First-principles data

1. Ba<sub>2</sub>PVO<sub>6</sub> (P4/mmm, No. 123): PET-OMat-S (machine-learned potential) volume 12.7 Å³/atom
2. aluminum orthotantalate (AlTaO<sub>4</sub>) (Cm, No. 8), Cm chemical order, 50% hetero-pairs: PET-MAD-S 1.6 (machine-learned potential) volume 12.7 Å³/atom [experiment: AlTaO4 (C2/m): volume = 11.73 Å³/atom (diffraction)]
3. bcc elemental barium: LAK volume 68.2 Å³/atom [experiment: volume = 63.44 Å³/atom (300 K, diffraction)]
4. CuAu-I ordered InGaAs<sub>2</sub> (P-4m2, No. 115), (001)-plane biaxial strain: +1.5%: PBE+D3(BJ) volume 26.3 Å³/atom
5. TiHfC<sub>2</sub> (P4/mmm, No. 123): MACE-MPA-0 (machine-learned potential) volume 11.6 Å³/atom
6. Y2Ga2AlInN6 (P1), P1 order with 50% unlike pairs: r2SCAN+D3(BJ)-ATM volume 13.6 Å³/atom
7. NaAuHg (P-6m2): r2SCAN volume 22.2 Å³/atom
8. cubic double perovskite barium yttrium niobate: PET-OMat-S (machine-learned potential) volume 15.6 Å³/atom [experiment: volume = 14.99 Å³/atom (diffraction)]
9. AuFeC<sub>2</sub>O<sub>6</sub> (R-3, No. 148): LDA (remark: not the ground state) volume 10.1 Å³/atom
10. RuRh (C2, No. 5), (010)-plane biaxial strain: -0.5%: PBEsol volume 13.4 Å³/atom
11. Pb<sub>2</sub>HfSnO<sub>6</sub> (P4/mmm, No. 123): MACE-MPA-0 (machine-learned potential) volume 14.1 Å³/atom
12. rutile titanium(IV) oxide (P4<sub>2</sub>/mnm, No. 136), +1.5% axial strain in the [001] direction: PBEsol volume 10.4 Å³/atom [experiment: unstrained TiO2 (P42/mnm): volume = 10.40 Å³/atom (diffraction)]
13. CdZnTe<sub>2</sub> (I-42d, No. 122): r2SCAN volume 31.7 Å³/atom
14. MnSnTa2O8 (C2/m), +2.4% biaxial strain in the (100) plane: PBEsol volume 14.7 Å³/atom
15. rhombohedral Ba<sub>2</sub>BiTaO<sub>6</sub>, +1% axial strain in the [0001] direction: optB88-vdW volume 16.2 Å³/atom
16. Mg<sub>2</sub>CdSn<sub>5</sub>Se<sub>8</sub> (Pm, No. 6), (001)-plane biaxial strain: +0.8%: rev-vdW-DF2 volume 28.0 Å³/atom
17. PtNi<sub>3</sub>Al<sub>4</sub> (Pm, No. 6): r2SCAN+rVV10 volume 12.6 Å³/atom
18. Al<sub>2</sub>PAs (Pmn2<sub>1</sub>, No. 31), (001)-plane biaxial strain: +1.6%: PET-OMAD-S (machine-learned potential) volume 22.1 Å³/atom
19. Sn3GeO8 (C2/m): MACE-MPA-0+D3(BJ) (machine-learned potential) volume 11.6 Å³/atom
20. ScAl<sub>3</sub>N<sub>4</sub> (Cm, No. 8), (100)-plane biaxial strain: +1%: PET-OMat-S (machine-learned potential) volume 11.7 Å³/atom
21. IrNiSi (P6<sub>3</sub>/mmc, No. 194): PBEsol volume 12.0 Å³/atom
22. caesium calcium hydride (CsCaH<sub>3</sub>) (Pm-3m, No. 221), (111)-plane biaxial strain: -1%: CHGNet 0.3.0 (machine-learned potential) volume 19.6 Å³/atom
23. RbSn<sub>2</sub>N<sub>3</sub>O<sub>12</sub> (R-3, No. 148): PBEsol volume 11.1 Å³/atom
24. Hf<sub>4</sub>CP<sub>4</sub> (I4/mmm, No. 139): PET-OMat-S (machine-learned potential) volume 23.7 Å³/atom